DFT results

Crystal  Space group  System  Theory  Remark  Result  expt.
Br1 Cs1 I1 Rb1  #123  -3% uniaxial strain along [100]  r2SCAN+D4  without LO-TO splitting  highest phonon wavenumber at q = 0 (without LO–TO splitting) 92 1/cm  -
MgCd3Se2Te2  P3m1  -  r2SCAN meta-GGA  -  elastic stiffness coefficient c33 73.36 GPa; elastic stiffness coefficient c44 11.72 GPa; Voigt-Reuss-Hill Poisson ratio ν_VRH 0.357; longitudinal wave velocity of the polycrystalline aggregate 3.525 km/s; speed of sound (shear waves, polycrystal) 1.661 km/s; Debye temperature (elastic) 176.0 K  -
K1 Rb1 S1 Zn1  #216  -  AM05+U  -  harmonic mean of the directional hole effective masses 0.706 m_0; VRH shear modulus G 8.27 GPa; Young's modulus (Voigt–Reuss–Hill average) 21.27 GPa; elastic stiffness coefficient c11 26.01 GPa; elastic stiffness coefficient c12 11.89 GPa  -
VCo3  I4/mmm  -  DFT (PBEsol)  -  atomic volume 10.6 Å³/atom  VCo3 (P6/mmm): volume 11.21 Å³/atom (diffraction)
HfZr2PtAu2Al3  Amm2  -1.5% biaxial strain in the (001) plane  DFT-LDA  -  DOS near E_F (about ±0.2 eV) 0.377 states/eV per atom  -
antiperovskite Lu3AlC  -  -  DFT-LDA  -  formation energy per atom -0.47 eV per atom  -
Al3 Ta4 Ti1  #69  on the lattice of Zr4TiAl3  optB88-vdW  -  calculated energy gap 0.00 eV  -
Ca2LaTaO6  R-3  -  SevenNet-l3i5 (machine-learned potential)  -  formation energy per atom -3.11 eV per atom  -